DFT results

We ran RPBE on MgAlCH in #123 (uniaxial [110] strain of -1.5%) (remark: without LO-TO splitting) and found that its top optical phonon is 943 cm-1.
We ran PBEsol on a nanosheet of AlCl3 (remark: without LO-TO splitting) and found that its top optical phonon is 499 cm-1.
We ran PET-MAD-S 1.6 (machine-learned potential) on Zn4S3Te in #8 (remark: without LO-TO splitting) and found that its top optical phonon is 307 cm-1.
Experiment gives Gd2O3 (Ia-3) a highest zone-centre phonon of 569 cm⁻¹ (powder, Raman). We ran r2SCAN on Gd2O3 in #115 (remark: without LO-TO splitting) and found that its top optical phonon is 566 cm-1.
We ran LDA on PbKCl3 in #221 (remark: without LO-TO splitting) and found that its top optical phonon is 146 cm-1.
When Si0.5Ge0.5 (diamond-type random alloy, Fd-3m) is measured, the highest zone-centre phonon is 490 cm⁻¹ (film, 300 K, Raman scattering). When SiGe in #187 (uniaxial [11-20] strain of +0.8%) is calculated with Tersoff (force field) (remark: without LO-TO splitting), the top optical phonon is 505 cm-1.
When a nanosheet of SnSe is calculated with PET-OMat-S (machine-learned potential) (remark: without LO-TO splitting), the top optical phonon is 164 cm-1.
We ran PBE on AlGaAs2 in #156 (remark: without LO-TO splitting) and found that its top optical phonon is 344 cm-1.
When ZrSnSe4 in Cmmm is calculated with PET-OMat-S (machine-learned potential) (remark: without LO-TO splitting), the top optical phonon is 222 cm-1.
When MgAuSn in F-43m (on the lattice of MgCuSn) is calculated with PET-OMAD-S (machine-learned potential) (remark: without LO-TO splitting), the top optical phonon is 270 cm-1.
Experiment gives unstrained SrF2 (fluorite, Fm-3m) a highest zone-centre phonon of 383 cm⁻¹ (300 K). When cubic SrF2 in #225 (+1% biaxial strain parallel to (110)) is calculated with PBEsol (remark: without LO-TO splitting), the top optical phonon is 282 cm-1.
We ran PBE on cubic ZrSrO3 (remark: without LO-TO splitting) and found that its top optical phonon is 539 cm-1.